DFT results

According to GGA-PBEsol, Cs3ZnCl5 in I4/mcm (ε_[110] = -1.5%, uniaxial) has a unit-cell parameter a of 9.063 Å, a lattice parameter c of 14.45 Å, a calculated density of 3.589 g/cm^3, a mean nearest-neighbour distance of 2.777 Å, a smallest first-neighbour distance of zinc of 2.254 Å and a largest Zn–ligand distance in the first coordination shell of 2.256 Å. In experiments on unstrained Cs3ZnCl5 (I4/mcm), a = 9.242, c = 14.493 Å (292 K, diffraction).

According to PET-OMat-S (machine-learned potential), Ti2Fe3Ga in P63/mmc has a B0 of 161 GPa.

According to GGA-PBEsol, ordered CdSe0.5Te0.5 in P-6m2 has a cell volume per atom of 25.0 Å^3/atom.

At the GGA-PBEsol level, NbSe2F in Amm2 (at 6 GPa) shows a unit-cell parameter a of 4.010 Å, a length of lattice vector b of 9.748 Å, a lattice parameter c of 9.737 Å, a calculated density of 4.710 g/cm^3, a mean nearest-neighbour distance of 2.225 Å and a smallest first-neighbour distance of selenium of 2.375 Å.

At the r²SCAN level, ordered Si0.5Ge0.5 in I-4m2 shows an elastic stiffness c33 of 148.8 GPa, an elastic stiffness c44 of 75.03 GPa, a Poisson's ratio (Hill) of 0.207, an empirically estimated Vickers hardness of 9.479 GPa, a polycrystalline longitudinal sound velocity of 6.596 km s⁻¹ and a vt (polycrystal) of 4.010 km s⁻¹.

At the PET-OMat-S (machine-learned potential) level, Tl2CrMnCl6 in P4/mmm (ε_[100] = -2%, uniaxial) shows a strain energy per atom of 1.422 meV/atom and a uniaxial stress (+ tensile, − compressive) of -0.925 GPa.

According to GGA-PBE, ordered AlAs0.875Sb0.125 in Pmm2 has an electron band mass of 0.25 m_0.

According to DFT-LDA, Mn2Te3 in R-3c (-0.8% (0001) biaxial strain) has a DOS within ~0.2 eV of EF of 0.829 states/eV per atom and a maximum atom-resolved spin moment of 2.349 μ_B.

At the PET-OMat-S (machine-learned potential) level, LiTiC2O6 in R32 shows an elastic stiffness c44 of 8.87 GPa and a Poisson's ratio (Hill) of 0.321.

At the HSE level, HfTi2VO8 in Pm shows a calculated electronic band gap of 2.87 eV.

At the r²SCAN level, Nb2CN in Imm2 (+3% biaxial strain in the (010) plane) shows a cell volume per atom of 12.0 Å^3/atom.

At the PET-OMAD-S (machine-learned potential) level, Hf5Zr2C7 in C2/m ((100) biaxial strain, ε∥ = -3%, ε⊥ = 0) shows a strain energy per atom of 39.57 meV/atom and an average in-plane stress (σxx + σyy)/2 (tensile > 0) of -18.52 GPa.

At the HSE06@PBE level, cubic perovskite cesium strontium fluoride shows a calculated minimum direct band gap of 8.533 eV.

At the MACE-MPA-0 (machine-learned potential) level, PbCdS2 in P3m1 (remark: doubtful: it includes the strain energy of another functional's geometry) shows a formation enthalpy of -0.48 eV per atom.

According to DFT-LDA, GaAl2N3 in P63mc has a cell volume per atom of 10.6 Å^3/atom.

At the HSE level, SnSi2 in P3m1 shows a calculated electronic band gap of 0.70 eV.

According to GGA-PBE, ordered Sn0.25Si0.75O2 in C2 ((001) biaxial strain, ε∥ = +2%, ε⊥ = 0) has a calculated minimum direct band gap of 3.478 eV.

At the GGA-PBEsol level, Nb5CN4 in R-3m shows a cell volume per atom of 10.7 Å^3/atom.

According to MACE-MPA-0 (machine-learned potential), Hg4SSeTe2 in P3m1 has a formation enthalpy of -0.16 eV per atom.

At the GGA-PBE level, L10 PtZn (-2.4% (001) biaxial strain) shows a unit-cell parameter a of 2.806 Å, a lattice parameter c of 3.659 Å, a calculated density of 15.02 g/cm^3, a mean nearest-neighbour distance of 2.699 Å, a smallest first-neighbour distance of platinum of 2.699 Å and a largest Pt–ligand distance in the first coordination shell of 2.806 Å. Measurements on unstrained PtZn (P4/mmm) find a = 2.864, c = 3.51 Å (diffraction).

According to Stillinger-Weber (force field), CdZnSSe in R3m has a lowest zone-center optical phonon frequency (negative if imaginary) of 93.66 cm-1.

At the PET-OMat-S (machine-learned potential) level, HfZrRu3N5 in Imm2 shows a cell volume per atom of 10.8 Å^3/atom.

At the DFT-LDA level, CsBa2PI2 in P-6m2 (remark: without LO-TO splitting) shows a highest Γ-point phonon frequency of 228 cm-1.

At the GGA-PBE level, Ti6PtPd in P4/mmm shows a cell volume per atom of 16.3 Å^3/atom.

At the revTPSS level, BaAl2HfO6 in I-42m shows a cell volume per atom of 10.7 Å^3/atom.

At the AM05 level, TaWSi4 in Cmmm (-0.75% uniaxial strain along [001]) shows a DOS within ~0.2 eV of EF of 0.237 states/eV per atom.

At the r²SCAN level, ordered In0.5Ga0.5N in Pmn21 shows an electron band mass of 0.08 m_0.

According to GGA-PBEsol, a two-dimensional (2D) nanosheet of Ba3SnO4 (uniaxial strain εxx = +2%, x ∥ shortest lattice vector) has a length of lattice vector b of 7.855 Å, a mean nearest-neighbour distance of 2.319 Å, a z_max − z_min of the atomic positions of 2.207 Å, a smallest first-neighbour distance of tin of 2.131 Å, a largest Sn–ligand distance in the first coordination shell of 2.131 Å and an in-plane transverse strain of -0.646 %.

At the PET-OMat-S (machine-learned potential) level, Hf3Nb2Mo3N8 in Pm (ε_[100] = +1.5%, uniaxial) shows a strain energy per atom of 2.307 meV/atom and a uniaxial stress (+ tensile, − compressive) of 4.405 GPa.

According to GGA-PBE, PdMg2 in Fm-3m has a DOS within ~0.2 eV of EF of 0.329 states/eV per atom and an average electron speed at the Fermi level of 10.06 10⁵ m/s.

According to MACE-MPA-0 (machine-learned potential), Li2TaNbO6 in R-3 (-1.5% biaxial strain in the (0001) plane) has a cell volume per atom of 10.8 Å^3/atom.

According to GGA-PBEsol, Sc2InAlN4 in R-3m (ε_[0001] = +2%, uniaxial) has a unit-cell parameter a of 3.134 Å, a lattice parameter c of 30.97 Å, a calculated density of 5.443 g/cm^3, a mean nearest-neighbour distance of 2.198 Å, a smallest first-neighbour distance of scandium of 2.216 Å and a largest Sc–ligand distance in the first coordination shell of 2.240 Å.